Formula  Symmetry  Case  Theory  Remark  Result  experiment
(0001) Sc4Pt2Ag surface  R-3m  film 22.2 angstroms in thickness  GGA-PBEsol  -  E_vac − EF 2.75 eV  -
V2Pt3S3Se7  -  neutral platinum monovacancy (v_Pt) (site 2 of 3) in a sheet, 30 atoms per supercell  HSEsol  -  calculated largest eigenvalue gap in the neighborhood of the Fermi level 1.071 eV; calculated ε(lowest unoccupied) − ε(highest occupied) 1.071 eV; total spin magnetic moment of the cell 4 μB; highest spin magnetic moment among all atomic sites 1.218 μB  -
Nb3Rh  Pm-3n  nickel on the rhodium site (NiRh), substitution level 1/8  HSE  -  substitutional energy 1.52 eV  -
vacancy-ordered double perovskite cesium hexabromotellurate  -  -  HSE  -  calculated largest eigenvalue gap in the neighborhood of the Fermi level 2.656 eV; calculated ε(lowest unoccupied) − ε(highest occupied) 2.656 eV  optical gap = 2.68 eV (powder, UV-visible absorption)
BN  F-43m  Cu substituting for B, 1 in 27  PBEsol+DMFT  -  maximum dynamically screened moment of a d shell in the paramagnetic state 0.063 μB; max. instantaneous d moment 0.497 μB  -
Sc6Pd5In  C2/m  neutral scandium monovacancy (VSc) (next to 1 In, 7 Pd and 6 Sc), 24-atom cell, μi = μi(pure element)  PET-OMAD-S (machine-learned potential)  -  E_f 1.85 eV  -
Al3B2N4P  Imm2  -  GGA-PBEsol  -  calculated VBM–CBM gap 0.00 eV  -
ordered Mg0.25Cd0.5Hg0.25S  Pm  antimony on the magnesium site (SbMg), substitution level 1/4  SevenNet-l3i5+D3(BJ) (machine-learned potential)  -  substitutional energy 3.24 eV  -
Ta2Co3Ru  R-3m  -  GGA-PBEsol  -  atomic volume 12.9 Å3/atom  -
Co2NbGe2  I4/mmm  -  HSE  -  calculated VBM–CBM gap 0.00 eV  -
MgTi5  P-6m2  (11-20) surface, 5.8 Å film  r²SCAN  -  E_vac − EF 3.34 eV  -
(1 0 0) Sc4AsTe3 surface  I4/mmm  film 11.4 angstroms in thickness  HSEsol  -  calculated VBM–CBM gap 0.00 eV  -
ordered Cs0.6Li0.4Br  Imm2  neutral lithium monovacancy (VLi), 30 atoms per supercell  HSE  -  mean radial shift ⟨Δr⟩ of the defect's first neighbours (negative if inward) 0.292 Å; displacement d_max of the most displaced host atom 0.942 Å  -
Ti2ZnGa  P4/mmm  -  BEEF-vdW  -  electronic density of states near the Fermi level (within about 0.4 eV) 0.873 states/eV per atom  -
(1 1 0) MgSc5Pt4 surface  P4/mmm  film 9.4 angstroms in thickness  mBEEF  doubtful: it includes the strain energy of another functional's geometry  γ_surf 1.24 J m⁻²  -
Ta5VMo4  P4/mmm  (110) surface, 9.0 Å film  vdW-DF3-opt2  doubtful: it includes the strain energy of another functional's geometry  γ_surf 2.89 J m⁻²  -